Computed values

crystal	space group	theory	volume [Å³/atom]	observed
YSeF	C2/m	r2SCAN	21.2	YSeF (Pnma): volume = 21.28 Å³/atom (diffraction)